DFT results

With GGA-PBE, we obtain for LaLuGa2O6 (P4/mmm, no. 123) (remark: doubtful) a harmonic mean of the directional hole effective masses of 0.886 m_e. Calculations on Ga7AlP8 (P-4m2) (+1.2% biaxial strain in the (001) plane) with r2SCAN+D3(BJ) yield a computed bandgap of 1.61 eV. Calculations on SnTi3O8 (P3m1) with GGA-PBEsol yield a calculated density of 2.130 g/cm³, a ⟨dNN⟩ of 1.808 angstrom, a lattice constant a of 5.992 angstrom, a lattice parameter c of 9.785 angstrom and a Ti-site bond length averaged over the 4 nearest neighbours of 1.806 angstrom. With GFN1-xTB (tight binding), we obtain for GeSi4C (Imm2) (+1% uniaxial strain along [001]) a computed bandgap of 0.00 eV. With HSE06@PBE, we obtain for NaZnF3 (Pnma) (-3% biaxial strain in the (001) plane) a computed bandgap of 6.48 eV. With GGA-PBEsol, we obtain for GdPt3 (Pm-3m, no. 221) a compression modulus of 195 GPa. Calculations on anatase-type ZrO2 with GGA-PBE yield a total energy relative to the CaF₂-type structure of -58.58 meV per atom. With r²SCAN, we obtain for Si2GeSn (P3m1) (-1.5% biaxial strain in the (0001) plane) a lattice constant a of 3.969 angstrom, a lattice parameter c of 13.73 angstrom, a calculated density of 4.387 g/cm³, a ⟨dNN⟩ of 2.446 angstrom, a shortest Sn–neighbor distance in the first coordination shell of 2.581 angstrom and a distance from Sn to its farthest first-shell neighbor of 2.717 angstrom. With PET-MAD-S 1.6 (machine-learned potential), we obtain for CsScCl4 (P42/nmc) a volume of 38.4 Å3/atom. With vdW-DF, we obtain for Y4BiAsO4 (C2/m, no. 12) (-3% uniaxial strain along [010]) a density of states within about 0.2 eV of the Fermi energy of 0.143 states/eV per atom, an E_strain of 5.423 meV per atom and an applied uniaxial stress (σ > 0 for tension) of -2.700 GPa. With GGA-PBE, we obtain for CsInSe (Cmcm) (remark: doubtful: it includes the strain energy of another functional's geometry) a formation energy from the elements of -0.46 eV per atom. With GGA-PBE, we obtain for a 2D sheet of GeBiSbTe4 a lattice constant a of 4.330 angstrom, a b of 7.521 angstrom, a ⟨dNN⟩ of 2.971 angstrom and an out-of-plane distance between the outermost atoms of 11.01 angstrom. When unstrained Na2La2Ti3O10 (I4/mmm) is measured, the volume is 12.36 Å³/atom (diffraction). Calculations on Na2La2Ti3O10 (I4/mmm, no. 139) (+3% biaxial strain in the (001) plane) with PET-OMAD-S (machine-learned potential) yield a volume of 12.8 Å3/atom. Calculations on MgZn3SnO6 (R3m, no. 160) with LAK (remark: doubtful: it includes the strain energy of another functional's geometry) yield a formation energy from the elements of -1.95 eV per atom. With GGA-PBEsol, we obtain for Cd2AsCl (P3m1) (at 4.5 GPa) a lattice constant a of 4.521 angstrom, a lattice parameter c of 5.452 angstrom, a calculated density of 5.767 g/cm³, a ⟨dNN⟩ of 2.610 angstrom, a shortest Cl–neighbor distance in the first coordination shell of 2.610 angstrom and a distance from Cl to its farthest first-shell neighbor of 2.724 angstrom. With SevenNet-0 (machine-learned potential), we obtain for InNi2Sb (P-6m2, no. 187) an elastic stiffness coefficient c44 of 36.54 GPa, a Poisson's ratio (Voigt–Reuss–Hill average) of 0.386, a vL (polycrystal) of 4.185 km s⁻¹, a transverse elastic wave velocity in the polycrystal of 1.805 km s⁻¹ and a Debye temperature from elastic constants of 234.3 K. In the lab, unstrained HfZrSi2O8 (alloy, I41/amd) shows a highest zone-centre phonon of 1014 cm⁻¹ (Raman spectroscopy). Calculations on HfZrSi2O8 (I-4m2, no. 119) (-1.2% uniaxial strain along [100]) with GGA-PBE (remark: without LO-TO splitting) yield a highest-frequency Γ mode without LO–TO splitting of 987 1/cm. Calculations on GaAlNP (P3m1, no. 156) (+2.4% uniaxial strain along [11-20], other dimensions held) with DFT-LDA yield a frequency of the lowest Γ-point optical mode (negative values denote imaginary frequencies) of 111.6 1/cm. Calculations on a 2D sheet of Ta2CTe2 with GGA-PBE yield a density of states within about 0.2 eV of the Fermi energy of 0.201 states/eV per atom and an average in-plane Young's modulus Y2D of 192.0 N/m. With optB88-vdW, we obtain for PdPbBi (I4mm) (+1% biaxial strain in the (001) plane) a volume of 27.1 Å3/atom. Calculations on Mg2Cd2SeTe3 (Cm, no. 8) (+1.6% uniaxial strain along [001]) with PET-OMAD-S+D3(BJ) (machine-learned potential) yield a volume of 31.0 Å3/atom. In the lab, Pr3InC (Pm-3m) shows a = 5.09 Å (cubic antiperovskite). With GGA-PBE, we obtain for Pr3InC (Pm-3m, no. 221) a calculated density of 7.104 g/cm³, a ⟨dNN⟩ of 2.732 angstrom, a lattice constant a of 5.046 angstrom and an In-site bond length averaged over the 12 nearest neighbours of 3.568 angstrom. Calculations on Hf2TiCN2 (P3m1, no. 156) with SevenNet-l3i5 (machine-learned potential) (remark: without LO-TO splitting) yield a highest-frequency Γ mode without LO–TO splitting of 562 1/cm. With HSE06@PBE, we obtain for BaPbZr2O6 (Amm2, no. 38) (+2.4% biaxial strain in the (001) plane, other dimensions held) a computed bandgap of 4.80 eV. Calculations on Zn5S4Se (R3m, no. 160) (-0.5% uniaxial strain along [1-100]) with GGA-PBEsol yield a harmonic mean of the directional hole effective masses of 0.387 m_e, an E_strain of 0.172 meV per atom and an applied uniaxial stress (σ > 0 for tension) of -0.381 GPa. Calculations on PtNiGeSi (Pm, no. 6) with GGA-PBE yield a density of states within about 0.2 eV of the Fermi energy of 0.307 states/eV per atom. With GGA-PBE, we obtain for Ti5SiN8 (I-4, no. 82) (-1% uniaxial strain along [100]) a volume of 12.3 Å3/atom. Measurements on unstrained AgF2 (Pbca) find a volume of 13.80 Å³/atom (diffraction). With r2SCAN+D3(BJ), we obtain for orthorhombic AgF2 (+2% biaxial strain in the (001) plane) a volume of 13.8 Å3/atom. Calculations on Ge3Si3N8 (C2) (-3% uniaxial strain along [001]) with GGA-PBEsol yield a distance from Ge to its farthest first-shell neighbor of 1.861 angstrom and a mean lateral strain ε_lat of 1.059 %. In the lab, WSSe (R3m) shows an optical gap of 1.84 eV (film, 1 layer, photoluminescence band centre). Calculations on WSSe (R3m, no. 160) with PBE0@PBE yield a computed bandgap of 1.91 eV. With rVV10, we obtain for Ga4TeSeS2 (P3m1) (+1.5% biaxial strain in the (0001) plane, other dimensions held) an E_strain of 3.740 meV per atom and a half-trace of the in-plane stress tensor (compression negative) of 1.517 GPa. Calculations on ScGaN2 (P4/mmm, no. 123) with PET-OMat-S (machine-learned potential) yield a compression modulus of 191 GPa.